Calculated properties

| Compound | Symmetry | Case | measured | Theory | Result |
|---|---|---|---|---|---|
| IrRbGe₃ | I4mm, no. 107 | - | - | r2SCAN | theoretical band gap 0.00 eV |
| Be₂Ti₅B₄ | Immm, no. 71 | - | - | r2SCAN | bulk modulus 171 GPa |
| NiMg | Pm3̄m, no. 221 | - | - | r2SCAN | net magnetic moment 0.10 μB/atom |
| Bi₂CdCs₄ | R3̄m, no. 166 | - | - | r2SCAN+rVV10 | density 4.47 g/cm³; energy above competing phases -10 meV/atom; cohesive energy 1.87 eV/atom |
| Cu₃O₁₀Cl₂ | R3̄m, no. 166 | - | - | r2SCAN+rVV10 | density 3.57 g/cm³; energy above competing phases 233 meV/atom; cohesive energy 3.08 eV/atom |
| Zn₂LiBO₄ | I4̄, no. 82 | - | - | r2SCAN | density 4.76 g/cm³; cohesive energy 4.81 eV/atom |
| Ag3AsS4 | Pmn21 | - | - | r2SCAN+rVV10 | density 5.02 g/cm³; cohesive energy 3.24 eV/atom |
| Ni3Tl2S2 | R-3m | - | - | PBEsol | density 9.28 g/cm³; states at Fermi level 0.59 per eV per atom |
| Ga₂EuSe₄ | Cccm, no. 66 | - | - | r2SCAN | formation energy -1.20 eV/atom |
| SrCrO3 | Pm-3m | - | - | r2SCAN+U | net magnetic moment 0.00 μB/atom |
| BeB₂O₄ | I4̄, no. 82 | - | - | r2SCAN | formation energy -2.64 eV/atom |
| CuF₂ | Pca2₁, no. 29 | - | CuF2 (P21/c): volume = 11.57 Å³/atom (diffraction) | r2SCAN+rVV10 | volume 11.3 Å³/atom |
| VAgF₆ | P312, no. 149 | element: Li | - | derived from the filling of voids (a learned potential's choice of filling) | capacity on filling it with Li 96 mAh/g |
| Nb₂CAs MAX phase | - | - | density = 8.05 g/cm³ | r2SCAN | density 7.88 g/cm³; energy above competing phases -6 meV/atom; cohesive energy 6.59 eV/atom; states at Fermi level 0.33 per eV per atom |
| In₃Ni₂ | P3̄m1, no. 164 | - | - | PBE | density 8.40 g/cm³; energy above competing phases 0 meV/atom; cohesive energy 3.45 eV/atom; states at Fermi level 0.36 per eV per atom |
| Tl2Hg3Te4 | P42/nnm | - | Tl2Hg3Te4 (C2/c): volume = 31.42 Å³/atom (293 K, diffraction) | r2SCAN+rVV10 | volume 32.7 Å³/atom |